At the CAM-B3LYP level, Pd substituting for Ta in Ta2O5 (Cmmm) (1 of 8 replaced) (remark: doubtful) shows a theoretical max. energy gap near E_F of 3.012 eV. In experiments on undoped Ta2O5 (Amm2), the band gap is 4.0 eV (powder, diffuse reflectance).
At the rVV10 level, ordered W0.25Mo0.75STe (Pmm2) shows a theoretical max. energy gap near E_F of 0.610 eV and a theoretical energy of the lowest unoccupied state relative to the highest occupied state of 0.610 eV.
At the HSE06 level, B substituting for Al in ordered Sc0.2In0.4Al0.4N (Imm2) (1 of 10 replaced) (remark: doubtful: the cell isn't fully relaxed) shows a theoretical max. energy gap near E_F of 2.728 eV and a theoretical energy of the lowest unoccupied state relative to the highest occupied state of 2.728 eV.
According to HSE06+D3(BJ), a neutral Sb vacancy (site 2 of 2) in Bi2Sb2STe5 (Cm) (30-atom cell) has a theoretical max. energy gap near E_F of 0.737 eV and a theoretical energy of the lowest unoccupied state relative to the highest occupied state of 0.000 eV.
At the LDA level, a neutral Ga vacancy defect (site 3 of 4) in ordered Ga0.5Al0.5P0.875As0.125 (R3m) (simulation box of 48 atoms) (remark: doubtful) shows a theoretical max. energy gap near E_F of 0.813 eV.
At the LDA level, a neutral Pb vacancy (site 2 of 6) in Pb2SSe (Cm) (36-atom cell) shows a theoretical max. energy gap near E_F of 0.470 eV and a theoretical energy of the lowest unoccupied state relative to the highest occupied state of 0.000 eV. When undoped PbS0.5Se0.5 (alloy, Fm-3m) is measured, the band gap is 0.33 eV (300 K).
At the r2SCANh level, InSbSe (Cm) shows a theoretical max. energy gap near E_F of 1.642 eV and a theoretical energy of the lowest unoccupied state relative to the highest occupied state of 1.642 eV.
At the DSH level, Na6S2O9 (I4/mmm) shows a theoretical max. energy gap near E_F of 7.403 eV and a theoretical energy of the lowest unoccupied state relative to the highest occupied state of 7.403 eV.
According to WC, K2HfH6 (P-62m) has a theoretical max. energy gap near E_F of 3.692 eV and a theoretical energy of the lowest unoccupied state relative to the highest occupied state of 3.692 eV.
At the HSEsol level, a neutral Te vacancy defect (site 1 of 3) in Sb2SSeTe (P1) (simulation box of 30 atoms) shows a theoretical max. energy gap near E_F of 0.595 eV and a theoretical energy of the lowest unoccupied state relative to the highest occupied state of 0.595 eV.
According to HSE06, O substituting for N (site 1 of 3) in BaSr2MoN4 (Pmn2_1) (1 of 16 replaced) has a theoretical max. energy gap near E_F of 2.067 eV, a theoretical energy of the lowest unoccupied state relative to the highest occupied state of 0.941 eV, a total magnetic moment per cell of 1 μ_B and a largest atomic spin magnetic moment of 0.330 μ_B.
According to HSE06, a 2D sheet of Mo3S5Te has a theoretical max. energy gap near E_F of 2.162 eV and a theoretical energy of the lowest unoccupied state relative to the highest occupied state of 2.162 eV.
At the MGGAC level, a neutral native In interstitial in ordered In0.125Al0.875N (Cm) (simulation box of 32 atoms) shows a theoretical max. energy gap near E_F of 1.905 eV and a theoretical energy of the lowest unoccupied state relative to the highest occupied state of 0.000 eV.
According to r2SCAN+rVV10, Ga substituting for Ti in ilmenite NiTiO3 (1 of 8 replaced) (remark: not the ground state) has a theoretical max. energy gap near E_F of 1.986 eV and a theoretical energy of the lowest unoccupied state relative to the highest occupied state of 0.000 eV.
At the PBEsol0 level, Rb2ThPbS4 (P2/m) shows a theoretical max. energy gap near E_F of 3.279 eV and a theoretical energy of the lowest unoccupied state relative to the highest occupied state of 3.279 eV.
According to WC, wurtzite-derived MgGeN2 has a theoretical max. energy gap near E_F of 2.819 eV and a theoretical energy of the lowest unoccupied state relative to the highest occupied state of 2.819 eV. Experiment gives MgGeN2 (Pna21) a band gap of 4.28 eV (film, optical transmittance).